First-principles data

DFT (LDA) gives NaHF2 [Pnnm] a theoretical E_g^dir of 6.761 eV.

hybrid DFT (HSE06) gives LaTaN2O [Pmc21] a theoretical E_g^dir of 2.518 eV. In the lab, LaTaN2O (alloy, Imma) shows a band gap of 2.0 eV (optical measurement).

HSEsol gives the (11-20) facet of rhombohedral La2PAs [#166] (8.5 Å slab) a theoretical E_g^dir of 0.796 eV.

vdW-DF2 gives orthorhombic ScIn3GaN5 [#44] a theoretical E_g^dir of 0.493 eV.

hybrid DFT (HSE06) gives the (11-20) surface of Cs4ZnAs2 [R-3m] (6.2 Å film) a theoretical E_g^dir of 0.941 eV.

HSE12s gives the (010) surface of Ge3Si [Pmm2] (19.5 Å film, hydrogen-capped) a theoretical E_g^dir of 0.910 eV.

PBEsol+D3(BJ) predicts that a 2D slab of orthorhombic silicon diphosphide [#62] (2 ML) has a theoretical E_g^dir of 1.252 eV. In experiments on bulk SiP2 (orthorhombic layered, Pnma), the smallest direct gap is 2.26 eV (polarisation-resolved reflectance contrast).

r2SCAN+SOC predicts that the (110) facet of tetragonal SrHN [#107] (7.9 Å slab) (remark: doubtful: this method may have relaxed the cell to another structure than the given one) has a theoretical E_g^dir of 1.382 eV.

HSE12 gives the (110) facet of monoclinic Tl2ZrBr6 [#12] (11.9 Å slab) (remark: doubtful: the cells may differ in a second way, such as a distortion that only some of them made, so their differences needn't come from the stated change) a theoretical E_g^dir of 4.194 eV.

GW (G₀W₀@PBEsol) gives monoclinic KCuH2 [#12] a theoretical E_g^dir of 2.666 eV.

HSE06+D3 gives a 2D slab of trigonal InSnSe3 [#162] (2 ML) a theoretical E_g^dir of 1.579 eV.

HSEsol predicts that rhombohedral platinum(IV) sulfide (PtS2) [#166] has a theoretical E_g^dir of 1.840 eV and a reciprocal of the direction-averaged inverse hole effective mass of 1.250 m0.